rhombohedral Pb5S2Se2Te (R3m) by HSE06 (remark: without LO-TO splitting) → ω_max(Γ) 223 1/cm
orthorhombic Gd2MnCo2 (Immm) by r²SCAN (remark: not the ground state) → density of states N(E) averaged over approximately EF ± 0.2 eV 0.849 states/eV per atom, spin polarisation near the Fermi level -26.02 %, Voigt–Reuss–Hill shear modulus 17.97 GPa, E_Hill 49.82 GPa, largest atomic spin magnetic moment 6.997 Bohr magnetons, Voigt-Reuss-Hill Poisson ratio ν_VRH 0.386
monoclinic V5Ni (P2/m), (001)-plane biaxial strain: +1.5%, cell clamped out of plane by PET-OMat-S (machine-learned potential) (remark: without LO-TO splitting) → ω_max(Γ) 275 1/cm
rhombohedral magnesium germanium nitride (MgGeN2) (R-3m), (10-10)-plane biaxial strain: -3%, cell clamped out of plane by r²SCAN → strain energy 31.74 meV/atom, ⟨σ∥⟩ (tension positive) -18.79 GPa
rhombohedral Al5PSb4 (R3m), at a pressure of 4.5 GPa by PBEsol (remark: without LO-TO splitting) → ω_max(Γ) 443 1/cm
Pt5SiP (P4/mmm) by HSE12 → density of states N(E) averaged over approximately EF ± 0.2 eV 0.269 states/eV per atom
trigonal TiMoHfC3 (P3m1) by PET-OMat-S (machine-learned potential) → stiffness matrix element C44 70.44 GPa, Voigt-Reuss-Hill Poisson ratio ν_VRH 0.359, longitudinal sound velocity vl (polycrystalline) 5.724 km/s, S-wave velocity of the polycrystalline material 2.683 km/s, Debye temperature from elastic constants 375.3 K
MgSrZnN2 (I4mm) by PBEsol → calculated bandgap energy 0.00 eV
Sb2S2Te (Cm) by HSE06+D3(BJ) → max. Γ phonon freq. (computed cell) 264.3 1/cm
monoclinic bismuth orthoniobate (BiNbO4) (C2/c), ε_biax = +1% in the (001) plane by HSE06 → calculated minimum direct energy gap 3.952 eV [experiment: BiNbO4 (P-1): optical gap 3.36 eV (at an unstated temperature, by diffuse reflectance, on a polycrystal)]
tetragonal Rb2TlPO4 (I-42m) by r²SCAN → calculated bandgap energy 3.52 eV
Sc3AlO (Pmmm) by PBEsol (remark: without LO-TO splitting) → ω_max(Γ) 503 1/cm
monoclinic BeZn3At8 (C2) by r2SCAN+D3(BJ) → ρ 6.494 g/cc, mean nearest-neighbour distance 2.643 angstrom, a-axis lattice constant 9.069 angstrom, b 11.72 angstrom, c lattice constant 9.077 angstrom, β angle of the conventional unit cell 92.67 degrees
Zr2MoN (Immm) by PBEsol → mean atomic volume 16.2 Å^3/atom
tetragonal Mg2Y6Ga3Si (I4mm) by MACE-MPA-0 (machine-learned potential) (remark: without LO-TO splitting) → ω_max(Γ) 212 1/cm
tetragonal FeCo2AlC (P4/mmm) by r2SCAN+SOC → density of states N(E) averaged over approximately EF ± 0.2 eV 0.446 states/eV per atom, largest atomic spin magnetic moment 2.186 Bohr magnetons, largest single-atom μ_orb (magnitude) 0.055 Bohr magnetons
tetragonal CaNiGeSi2 (I4mm) by PET-OMat-S (machine-learned potential) → mean atomic volume 17.0 Å^3/atom
orthorhombic Ca4SSe3 (Cmmm), ε_biax = -2.4% in the (001) plane by PBEsol → lowest zone-center optical phonon frequency (negative if imaginary) 83.79 1/cm, mean clamped-ion dielectric constant 5.801, direction-averaged n(0) 2.409
CsK2In2I5 (C2/m) by PBEsol → electron band mass 0.54 m₀
monoclinic BSH (P21/m), in the BSF lattice by r2SCAN+rVV10 → calculated minimum direct energy gap 3.735 eV
hexagonal ScZrCu4Ga2 (P-6m2) by HSEsol → density of states N(E) averaged over approximately EF ± 0.2 eV 0.296 states/eV per atom
SrZnPd4 (Cmmm) by r2SCAN+SOC → heat of formation -0.57 eV atom⁻¹
Pb2SSe (I41/amd), at 3 GPa by HSE06 → lowest zone-center optical phonon frequency (negative if imaginary) 37.10 1/cm
BeCd3SeTe3 (Amm2) by AM05+U → electron band mass 0.10 m₀